DFT-r2SCAN gives NiBr2 (nickel bromide) (P-3m1) (started as octahedral (1T)) a magnetic moment of 0.67 μB per atom. DFT-PBE predicts that NiAs-type chromium monotelluride (P63/mmc) (+1% biaxial strain in the (0001) plane) (remark: not the ground state) has a volume of 22.5 Å³ per atom. As measured, unstrained CrTe (P63/mmc) has a volume of 21.31 Å³/atom (diffraction). MS2 predicts that AlGa2P2As (P3m1) has a hole mass (harmonic mean over directions) of 0.218 m_e. DFT (LDA) gives GaIn2PAs2 (Imm2) (remark: without LO-TO splitting) a highest zone-center phonon of 330 cm⁻¹. HSEsol predicts that GeSi2O6 (C2) (+3% biaxial strain in the (001) plane) has a calculated smallest direct gap of 6.515 eV. DFT-PBE gives Sn3HfS8 (R-3m) (-1.5% uniaxial strain along [1-100], other dimensions held) a calculated band gap of 0.64 eV. DFT-PBEsol predicts that a 2D sheet of GeBiInTe4 (remark: doubtful) has an ionization energy of 5.22 eV. DFT-PBE predicts that PdPtCl8 (Imm2) has a volume of 24.1 Å³ per atom. DFT (LDA) predicts that VNbTiN3 (Imm2) (+4.5% biaxial strain in the (100) plane) has a lattice constant a of 2.867 Å, a lattice constant b of 4.401 Å, a lattice constant c of 9.360 Å, a density of 6.572 g/cm³, a mean distance to the nearest neighbour of 2.084 Å and a shortest distance from Ti to its first shell of neighbours of 2.044 Å. DFT-r2SCAN predicts that TiCl2 (titanium dichloride) (Fm-3m) has a largest spin moment on one atom of 1.676 μB. PET-OMAD-S (machine-learned potential) predicts that zincblende aluminum phosphide (F-43m) has a shear modulus (Hill average) of 42.90 GPa, a Young's modulus (Hill average) of 109.7 GPa, an energy relative to the wurtzite structure of -4.23 meV/atom, a Poisson's ratio (Hill average) of 0.279, a Vickers hardness (empirical estimate) of 6.477 GPa and a longitudinal speed of sound in a polycrystal of 7.716 km/s. As measured, AlP (F-43m) has a microindentation hardness of 5.5 GPa. SevenNet-0 (machine-learned potential) gives a 2D sheet of InS (indium monosulfide) (on the lattice of InSe) a lowest optical phonon at the zone centre (negative if imaginary) of -37.24 cm⁻¹.